Computed values

rev-vdW-DF2 run on monoclinic AlBN2 (space group Cm, monoclinic), neutral vacant B site, cell size N_atoms = 32 finished: theoretical width of the largest electronic gap close to EF = 2.273 eV, theoretical energy gap between occupied and unoccupied states = 0.000 eV
HSE06@PBE run on trigonal Al5GaN6 (space group P31m, trigonal), (10-10) facet, film thickness 4.7 Å finished: theoretical bandgap energy = 3.16 eV
BLYP run on monoclinic Sn2PbSi3Ge6 (space group Cm, monoclinic) finished: theoretical bandgap energy = 0.00 eV
rev-vdW-DF2 run on WMoO6 (space group Amm2), sheet, 1 layer finished: mean NN distance = 1.809 angstrom, thickness between the outermost atoms = 6.401 angstrom, lattice parameter a = 3.745 angstrom, lattice constant b = 3.772 angstrom
GGA-PBE run on monoclinic MnCoSb4 (space group P2/m, monoclinic) finished: lattice parameter a = 5.735 angstrom, lattice constant b = 3.395 angstrom, c-axis length = 6.564 angstrom
PBE+D4 run on trigonal Ga2TeSe (space group P3m1, trigonal), 2D form, thickness of 4 layers finished: theoretical minimum vertical band gap = 0.678 eV; vs experimental value: GaTe0.5Se0.5 (alloy, monoclinic, C2/m): band gap = 1.8 eV (nanostructure, photoluminescence)
r2SCAN+D3(BJ) run on Be3CdS2Te2 (space group R3m), neutral Te vacancy (site 2 of 2), 32-atom cell, from the pure elements (remark: doubtful: it includes the strain energy of another functional's geometry) finished: ΔEf = 4.86 eV
DFT-LDA run on orthorhombic PdNiGe2 (space group Pmc21, orthorhombic), (0 1 0) facet, film thickness 17.8 Å finished: mean NN distance = 2.369 angstrom, geometric slab thickness excluding atomic radii = 16.51 angstrom, smallest interatomic separation = 2.321 angstrom
SCAN run on orthorhombic AlInGa2N2As2 (space group Pmm2, orthorhombic), Hg on the Ga site (site 1 of 4), 25% Hg substitution finished: density of electronic states g(E) within roughly 0.4 eV on either side of the Fermi level = 0.172 states/eV per atom
GGA-PBEsol run on cubic Mn8Ru4Si3Ge (space group P-43m, cubic) (remark: doubtful) finished: cell volume per atom = 11.9 A^3/atom
GGA-PBE run on Pt, (111) film, about 12 Å thick, with Ni for the outermost Pt finished: theoretical bandgap energy = 0.00 eV
PW91 run on cubic W4GaS8 (space group F-43m, cubic), (0 0 1) facet, film thickness 4.9 Å finished: density of electronic states g(E) within roughly 0.2 eV on either side of the Fermi level = 0.406 states/eV per atom
PET-OMAD-S (machine-learned potential) run on Al3InPAs3 (space group Pmm2) finished: isotropic aggregate VS = 2.902 km/s, Debye temperature derived from elastic moduli = 336.5 K
PBEsol+D3 run on rhombohedral BiSbSeTe2 (space group R3m, rhombohedral), 2D form, 1 ML (remark: doubtful) finished: valence band maximum below the vacuum level = 4.98 eV
GGA-PBE run on NaNO2 (space group Imm2), (010) surface, 11.0 Å film finished: valence band maximum below the vacuum level = 6.30 eV
rSCAN run on orthorhombic HfNbTa6Si8 (space group Amm2, orthorhombic) finished: density of electronic states g(E) within roughly 0.4 eV on either side of the Fermi level = 0.403 states/eV per atom
HSE06 hybrid DFT run on type-VIII clathrate Si finished: theoretical width of the largest electronic gap close to EF = 1.923 eV, theoretical energy gap between occupied and unoccupied states = 1.923 eV; vs experimental value: Si (phase not stated): band gap = 1.12 eV (298 K, indirect, bulk)
r2SCAN meta-GGA run on Cu2CdTiS4 (space group I-42m), (100) surface, 13.6 Å film finished: valence band maximum below the vacuum level = 6.41 eV
DFT-LDA run on costibite (CoSbS) finished: cell volume per atom = 16.3 A^3/atom; vs experimental value: volume = 17.15 Å³/atom (diffraction)
SevenNet-0+D3(BJ) (machine-learned potential) run on tetragonal Sr2ZrSnO6 (space group I4/m, tetragonal) finished: alloy formation enthalpy from the I4/mcm parent compounds SrSnO3 and SrZrO3 = -19.37 meV/atom
r2SCAN+SOC run on HfNbN2 (space group Pmma), neutral Nb-on-Hf antisite, 32-atom cell finished: density of electronic states g(E) within roughly 0.4 eV on either side of the Fermi level = 0.366 states/eV per atom
PET-OMAD-S (machine-learned potential) run on monoclinic TaWS2Te2 (space group Cm, monoclinic), 2D form, 1 ML (remark: doubtful: it includes the strain energy of another functional's geometry) finished: heat of formation = -0.55 eV atom⁻¹
GGA-PBE run on orthorhombic TiMoSi4 (space group F222, orthorhombic), (1 1 0) facet, film thickness 6.1 Å finished: density of electronic states g(E) within roughly 0.2 eV on either side of the Fermi level = 0.618 states/eV per atom
r2SCAN+rVV10 run on CdI2-type FeBr2, 2D form, thickness of 2 layers finished: energy of cleavage = 0.24 J m⁻²
GGA-PBE run on B2 CoGa, Ge on the Ga site, 1 of 16 replaced finished: lattice parameter a = 2.893 angstrom, mean distance between the dopant and its 8 nearest neighbours = 2.466 angstrom, relative change in volume per atom = 0.196 %
GGA-PBE run on rhombohedral VNbC2 (space group R-3m, rhombohedral), (10-10) facet, film thickness 5.3 Å finished: surface energy γ = 3.10 J m⁻²
EAM (force field) run on rhombohedral PdNi (space group R-3m, rhombohedral), (10-10) facet, film thickness 3.9 Å finished: surface energy γ = 1.79 J m⁻²
GGA-PBEsol run on MgZnAl4S8 (space group F-43m) finished: low-frequency dielectric constant = 10.8
GGA-PBEsol run on hexagonal Ga2Se3 (space group P6122, hexagonal), (0001) facet, film thickness 6.4 Å finished: surface energy γ = 0.04 J m⁻²
GGA-PBEsol run on L10 MnGa (space group P4/mmm), (110) surface, 7.6 Å film finished: net magnetization = 1.28 μB per atom
AM05 run on monoclinic Ta3NbN4 (space group C2, monoclinic) (remark: doubtful) finished: me* = 0.44 m_0
PET-OMat-S+D3(BJ) (machine-learned potential) run on orthorhombic Na2SeO4 (space group Fddd, orthorhombic), neutral vacant Se site, 28-atom supercell, elemental reference states finished: ΔEf = 10.98 eV